## La5YIn2N2 (space group #139)
SevenNet-0 (machine-learned potential) results
remark: without LO-TO splitting
top zone-centre optical mode: 393 cm-1

## KGeO3 (space group #99)
SevenNet-0 (machine-learned potential) results
remark: without LO-TO splitting
top zone-centre optical mode: 677 cm-1

## CdHgZn2Se4 (space group #111), in the CdHgZn2S4 lattice
Stillinger-Weber (force field) results
remark: without LO-TO splitting
top zone-centre optical mode: 352 cm-1

## CoNiB2 (space group #38)
PBEsol results
remark: without LO-TO splitting
top zone-centre optical mode: 756 cm-1

## Cs2InAs (space group #38)
optB88-vdW results
remark: without LO-TO splitting
top zone-centre optical mode: 174 cm-1

## MgCN2 (space group #166)
PBEsol results
remark: without LO-TO splitting
top zone-centre optical mode: 2145 cm-1

## ScPd5S (space group #123)
PBEsol results
remark: without LO-TO splitting
top zone-centre optical mode: 293 cm-1

## BaSi2 (space group #212), +1.5% [001] uniaxial strain, lateral dimensions fixed
vdW-DF3-opt2 results
remark: without LO-TO splitting
top zone-centre optical mode: 347 cm-1
experiment: BaSi2 (orthorhombic, Pnma): highest zone-centre phonon 486 cm⁻¹ (film, Raman microscopy)

## CdBe5S5Se (space group #156)
r2SCAN results
remark: without LO-TO splitting
top zone-centre optical mode: 647 cm-1

## SrPd2In (space group #194), +1% [11-20] uniaxial strain
PBEsol results
remark: without LO-TO splitting
top zone-centre optical mode: 190 cm-1

## GaTeCl (space group #11)
r²SCAN+D3(BJ) results
remark: without LO-TO splitting
top zone-centre optical mode: 398 cm-1

## Ti2GeSSe5 (space group #156)
r²SCAN+rVV10 results
remark: without LO-TO splitting
top zone-centre optical mode: 364 cm-1